First-principles data

Calculations on intermetallic W₄Mo (space group Fmmm) with optB88-vdW yield a calculated bandgap energy of 0.00 eV.
Calculations on a (100)-cut slab of Pt₂GeSi (about 10 Å thick ({110} on the underlying tetragonal axes), with Ti for the outermost Ge) with r2SCAN+rVV10 yield a calculated bandgap energy of 0.00 eV.
Measurements on bulk Cd (P63/mmc) find a band gap of 0 eV (a metal, no gap). Calculations on hcp Cd(0001) (16.9 Å film) with PBEsol+SOC yield a calculated bandgap energy of 0.00 eV.
Calculations on Mg4Cd4S4TeSe3 (space group Imm2) with PBE0@PBE yield a calculated bandgap energy of 2.83 eV.
In the lab, HfOs2 (P63/mmc) shows a band gap of 0 eV (a metal, no gap). With DFT-r2SCAN, we obtain for HfOs₂ Laves phase a calculated bandgap energy of 0.00 eV.
In experiments on WS2 (monolayer, P63/mmc), the optical gap is 1.96 eV (monolayer, 300 K, photoluminescence). Calculations on an atomically thin sheet of tungsten sulfide WS₂ (space group P6₃/mmc) (1 layer) with MS2 yield a calculated bandgap energy of 1.98 eV.
Calculations on an atomically thin sheet of indium gallium sulfide InGaS₂ (space group P3m1) (2 layers) with r2SCAN+D3(BJ) yield a calculated bandgap energy of 1.97 eV.
Calculations on GeSiO₄(1 0 0) (space group Pmn2₁) (7.0 Å film) with DFT-PBEsol yield a calculated bandgap energy of 1.03 eV.
With PBEsol+D3(BJ), we obtain for RbLaF4 (space group R-3m) a calculated bandgap energy of 6.51 eV.
With DFT-PBEsol, we obtain for the (10-10) surface of Zr2AlN (space group P63/mmc) (11.2 Å film) a calculated bandgap energy of 0.00 eV.
Calculations on a (0 1 0) slab of barium aluminum antimonide Ba₂AlSb (space group Amm2) (10.5 Å film) with PBE+D3(BJ) yield a calculated bandgap energy of 0.00 eV.
Calculations on ScInGa4Al2N8 (space group I-4m2) with rev-vdW-DF2 yield a calculated bandgap energy of 1.63 eV.
Calculations on Hg₂STe(112̄0) (space group R3m) (8.7 Å film) with DFT (LDA) yield a calculated bandgap energy of 0.64 eV.
Calculations on half-Heusler TiNiSi with HSE03 yield a calculated bandgap energy of 0.87 eV.
Experiment gives bulk GaN (zincblende, F-43m) a band gap of 3.28 eV. Calculations on cubic GaN(1 1 0) (6.4 Å film) with DFT-r2SCAN yield a calculated bandgap energy of 1.98 eV.
With HSE06@PBE, we obtain for Al₅PAs₃Sb (space group Cm) a calculated bandgap energy of 1.45 eV.